Formula  Space group  Case  Method  Mean atomic volume [Å3/atom]  experimental value
LiSrZrNbO6  F-43m  -  PBEsol  13.1  -
CdZnO2  P-4m2  -  PBE  14.4  -
Au2VCS  P-6m2  -  LDA  15.9  -
Ag4AsF  R-3m  under an applied pressure of 5 GPa  PBE+D3(BJ)  16.3  -
zinc-blende BN  -  under an applied pressure of 3 GPa  r2SCAN  5.9  BN (F-43m) at ambient pressure: volume = 5.91 Å³/atom (diffraction)
Al2Mo  P4/mmm  -  EAM (force field)  22.0  -
RuFe3Si4  R3  (0001)-plane biaxial strain: +1%  PET-OMat-S (machine-learned potential)  11.8  -
TbInAs  P-6m2  -  PBEsol  23.9  -
rhombohedral perovskite LaGaO3  -  relaxed from R3c  PBE  12.2  volume = 11.91 Å³/atom (diffraction)
delafossite ScCuO2  R-3m  under an applied pressure of 3 GPa  rigid-ion Morse (force field)  12.5  ScCuO2 (R-3m) at ambient pressure: volume = 12.75 Å³/atom (diffraction)
SnSi7Ge8  Cm  (100)-plane biaxial strain: -1.2%  MACE-MPA-0 (machine-learned potential)  22.1  -
Al3P2As  P3m1  -3.6% uniaxial strain along [0001]  GFN1-xTB (tight binding)  21.0  -
NiSi2  Fm-3m  +2% uniaxial strain along [111]  PET-OMAD-S (machine-learned potential)  13.2  unstrained NiSi2 (Fm-3m): volume = 13.17 Å³/atom (diffraction)
Ti2SnSiO8  Pmmm  -  rigid-ion Morse (force field)  10.3  -
InB4As5  R3m  -  PBEsol  16.3  -
CaNi2P2  I4/mmm  +1.2% uniaxial strain along [001]  PBEsol  13.9  -
C15 Laves phase BaPd2  Fd-3m  (001)-plane biaxial strain: +0.8%  PET-MAD-S 1.6 (machine-learned potential)  21.5  -
AlB2As3  P-3m1  under an applied pressure of 3 GPa  PBE+D3(BJ)  15.5  -
Ge4Se3S  Pc  -  LDA  20.7  -
Ag3AsS3  R3c  (0001)-plane biaxial strain: -3.6%  PET-OMAD-S (machine-learned potential)  20.2  unstrained Ag3AsS3 (R3c): volume = 20.83 Å³/atom (35 K, diffraction)
CdPbP2  P-4m2  under an applied pressure of 2 GPa  PBEsol  25.6  -
Sn2Si3  Cm  (001)-plane biaxial strain: +1%  GFN1-xTB (tight binding)  26.0  -
InGaN2  Pna21  -  r2SCAN  13.4  -
α-quartz GeO2  P3221  -  MACE-MPA-0+D3(BJ) (machine-learned potential)  13.8  volume = 13.54 Å³/atom (298 K, diffraction)
SnSi3Ge4  Amm2  -1% biaxial strain in the (001) plane  GFN1-xTB (tight binding)  23.9  -
covellite CuS  P63/mmc  +3.6% uniaxial strain along [0001]  MACE-MPA-0 (machine-learned potential)  17.6  unstrained CuS (P63/mmc): volume = 17.01 Å³/atom (diffraction)
Li8O3S  P-42m  -  PBEsol  14.0  -
Ga  Cmce  -  LDA  18.5  volume = 19.59 Å³/atom (diffraction)
Ga6SbAs5  P3m1  (11-20)-plane biaxial strain: +4.5%  SevenNet-l3i5 (machine-learned potential)  26.2  -
Ag2LiScCl6  Fm-3m  under an applied pressure of 6 GPa  PBEsol  19.6  -
AlIn2Ga3N6  Cm  -  PET-OMAD-S (machine-learned potential)  12.5  -
V2MoRu  Fm-3m  -  WC  13.6  -